DFT results

According to optB86b-vdW, Ca2 Ir3 O8 [R-3m] has a theoretical Eg of 0.00 eV.

At the PET-OMat-S+D3(BJ) (machine-learned potential) level, Cl substituting for Se in BiSb3SeTe5 [R3m] (1 in 4) shows a ΔE_sub of -0.69 eV.

At the GGA-PBEsol level, an In1 N1(11-20) slab (film thickness 9.0 Å) shows a theoretical lowest direct bandgap of 0.397 eV. When bulk In1 N1 (P63mc) is measured, the band gap is 0.7 eV (photoluminescence).

According to DFT-LDA, the neutral niobium self-interstitial in Nb1 Te4 W1 [P-6m2] (24-atom supercell) has a density of states within about 0.4 eV of the Fermi energy of 0.500 states/eV per atom.

According to GGA-PBEsol, a Mo2 W1(10-10) slab [P-3m1] (film thickness 15.4 Å) has a WF of 4.17 eV.

According to GGA-PBE, a (001) film of HfNi4As2 (about 8 Å thick (on the ordered crystal's own axes)) has a WF of 4.58 eV.

At the GGA-PBE level, the (11-20) surface of GeSiCSn [R3m] (3.8 Å film) shows a theoretical Eg of 0.84 eV.

According to MACE-MPA-0 (machine-learned potential), Hf1 N5 Nb1 Ti2 Zr1 [Imm2] has a volume per atom of 10.9 Å3/atom.

According to LAK, wurtzite MgO has a theoretical lowest direct bandgap of 4.319 eV. When MgO (rock-salt, Fm-3m) is measured, the band gap is 7.8 eV (approximate).

At the GGA-PBE level, ordered AlAs0.75Sb0.25 [Amm2] shows an a-axis lattice constant of 4.144 Å, a unit-cell parameter b of 8.289 Å and a c-axis length of 11.71 Å.

At the GGA-PBEsol level, ordered LaMg2.5Cd1.5 [C222] (remark: doubtful: the cell and its end members may not have kept one structure) shows an alloy formation enthalpy from the I4/mmm parent compounds LaCd4 and LaMg4 of -15.49 meV atom⁻¹.

At the PBE+D3(BJ) level, an atomically thin sheet of Bi1 Sb1 Se1 Te2 [C2/m] (number of layers: 2) shows a cleaving energy of 0.44 J/m².

At the GGA-PBEsol level, a neutral missing mercury atom in Cd1 Hg1 S4 Zn2 [P3m1] (32-atom supercell) shows a theoretical widest DOS gap near the Fermi level EF of 1.099 eV and a theoretical HOMO-LUMO gap of 0.000 eV.

According to GGA-PBE, a zinc-blende ZnO(110) slab (film thickness 4.9 Å) has a ⟨dNN⟩ of 1.911 Å, a slab thickness d between the centres of the outermost atoms of 3.278 Å and a minimum nearest-neighbour distance of 1.872 Å.

At the GGA-PBE level, Ni1 Pt1 Sn2 [Pnnm] shows a theoretical Eg of 0.00 eV.

At the DFT-LDA level, antimony replacing zirconium in S3 Se1 Ti1 Zr1 [P3m1] (1 of 4 replaced) (remark: doubtful) shows a total spin magnetic moment of the cell of 0.099 μB and a max. atomic spin moment ms of 0.012 μB.

According to rev-vdW-DF2, an I1 Mg1 Sc1 Se2(100) slab [I-4m2] (film thickness 6.4 Å) (remark: doubtful: the gap is so narrow that the bands may be crossed or inverted) has a theoretical Eg of 0.09 eV.

According to GGA-PBE, As substituting for Te (site 3 of 5) in Mg2BeCd2Te5 [Cm] (1 in 15) has a ΔE_sub of 1.61 eV.

According to DFT-LDA, Mg1 S1 Se1 Zn1 [P3m1] (remark: doubtful: it includes the strain energy of another functional's geometry) has a ΔEf of -0.98 eV/atom.

At the optB88-vdW level, a neutral Sr-on-Ba antisite in BaSrZrNbO6 [F-43m] (40-atom cell, from the pure elements) (remark: doubtful: it includes the strain energy of another functional's geometry) shows an energy of formation of 0.11 eV.

According to SevenNet-0 (machine-learned potential), calcium replacing strontium in O6 Sn1 Sr2 Ti1 [I4/m] (1 of 8 replaced) has a ΔE_sub of 0.21 eV.

At the r²SCAN level, O4 Ti1 V1 [Pc] shows a density of states within about 0.4 eV of the Fermi energy of 0.282 states/eV per atom, a near-EF spin polarization of 99.37 % and a max. atomic spin moment ms of 0.787 μB.

According to GGA-PBEsol, Mo substituting for Fe in bcc Fe [Im-3m] (1 in 32) (remark: doubtful) has a density of states within about 0.4 eV of the Fermi energy of 0.866 states/eV per atom, a near-EF spin polarization of 27.43 %, a total spin magnetic moment of the cell of 65.53 μB and a max. atomic spin moment ms of 2.328 μB.

At the GGA-PBE level, an atomically thin sheet of Hf1 S1 Se1 shows an EA of 5.09 eV.

According to SevenNet-l3i5 (machine-learned potential), a neutral missing oxygen atom (next to 2 Nb) in 1:2 ordered perovskite Ba3MgNb2O9 (30-site supercell, all Δμ = 0 relative to the elemental phases) has an energy of formation of 5.35 eV.

At the GGA-PBEsol level, a neutral gallium-on-aluminum antisite (site 2 of 2) in Al2 Ga1 In3 N6 [P3m1] (36-site supercell, all Δμ = 0 relative to the elemental phases) shows an energy of formation of 1.59 eV.

At the SevenNet-0 (machine-learned potential) level, a C2 Nb1 Zr1(11-20) slab [R-3m] (film thickness 4.8 Å) shows a surface energy σ of 2.99 J/m².

According to GGA-PBE, In1 Li1 O2 [I4_1/amd] has an a-axis lattice constant of 4.364 Å, a c-axis length of 9.496 Å, a ρ_calc of 5.646 g/cm^3, a ⟨dNN⟩ of 2.189 Å and a minimum nearest-neighbour distance of 2.189 Å. Experimentally, it has a = 4.312, c = 9.342 Å (single crystal, diffraction).

At the SevenNet-l3i5 (machine-learned potential) level, a Co1 Fe4(001) slab [I4/mmm] (film thickness 21.4 Å) shows a surface energy σ of 2.63 J/m².

According to revPBE, the (001) surface of NiWO4 [P2/c] (5.0 Å film) has a max. atomic spin moment ms of 1.591 μB.

At the SCAN level, a neutral missing silicon atom in α-cristobalite SiO2 (24-atom supercell) shows a total spin magnetic moment of the cell of 4 μB and a max. atomic spin moment ms of 0.817 μB.

According to GGA-PBE, a neutral missing oxygen atom (site 3 of 3) in ordered Ge0.25Si0.75O2 [Cmmm] (48-atom supercell) has an average outward displacement of the defect's nearest neighbors of 0.017 Å and a maximum host-atom displacement of 0.205 Å.